DFT results

Formula; Symmetry; Case; Method; Remark; Result; lab value
HgZn3Se2Te2; R3m; -; LDA; doubtful: it includes the strain energy of another functional's geometry; formation energy -0.37 eV per atom; -
NbRu3Co2; P-6m2; -; r²SCAN+rVV10; -; formation energy 0.22 eV per atom; -
Heusler NbCo2Al; Fm-3m; -0.8% biaxial strain in the (001) plane; HSE06; -; magnetic moment 0.51 μB per atom; unstrained NbCo2Al (Fm-3m): saturation moment per atom = 0.338 μB (at 4.2 or 5 K)
La2PtZn; Amm2; -; HSE06; -; "transverse speed of sound in a polycrystal 1.274 km/s; elastic Debye temperature 142.9 K"; -
powellite (CaMoO4); -; -; PBEsol; -; volume 12.8 Å³ per atom; volume = 12.99 Å³/atom (298 K, diffraction)
NiPtAu8; P4/m; -; rSCAN; -; theoretical band gap 0.00 eV; -
Cs2AgBiBr6; Fm-3m; at 4 GPa; PBEsol; -; "elastic constant C44 8.55 GPa; Poisson's ratio (Hill average) 0.360; longitudinal speed of sound in a polycrystal 3.434 km/s; transverse speed of sound in a polycrystal 1.608 km/s; elastic Debye temperature 170.9 K"; Cs2AgBiBr6 (Fm-3m) at ambient pressure: C44 = 10.1 GPa (single crystal, 293 K, Brillouin light scattering)
LiRhF4; Cmmm; +1.2% uniaxial strain along [010]; HSE06; without LO-TO splitting; highest zone-center phonon 580 cm⁻¹; -
W2ZnO4; Fd-3m; -0.75% biaxial strain in the (111) plane; HSE06; -; "density of states within about 0.4 eV of the Fermi level 0.291 states/eV per atom; energy relative to the unstrained cell 0.485 meV/atom; mean in-plane stress, positive in tension -0.975 GPa"; -
Ag2Al2SO3; Pc; -; HSE06; -; theoretical band gap 2.25 eV; -
In4Al2AsPSb4; C2; at 1 GPa; r2SCAN; -; lowest optical phonon at the zone centre (negative if imaginary) 39.90 cm⁻¹; -
SrAg2S2; I41/amd; +2% strain applied along the [110] axis; PET-OMat-S (machine-learned potential); without LO-TO splitting; highest zone-center phonon 330 cm⁻¹; -
trigonal BaSi2; P-3m1; -0.75% biaxial strain in the (0001) plane; r2SCAN; -; volume 25.3 Å³ per atom; unstrained BaSi2 (P-3m1): volume = 25.20 Å³/atom (diffraction)
Al3BN4; P-43m; -; PBEsol; -; "lowest optical phonon at the zone centre (negative if imaginary) 331.3 cm⁻¹; mean electronic relative permittivity 4.893; long-wavelength refractive index (mean over directions) 2.212; birefringence (extraordinary less ordinary index) 0.000"; -
La5YAu4Ga2; I4mm; -; HSEsol; -; theoretical band gap 0.00 eV; -
SrGa2S4; I422; -; r2SCAN; without LO-TO splitting; highest zone-center phonon 402 cm⁻¹; -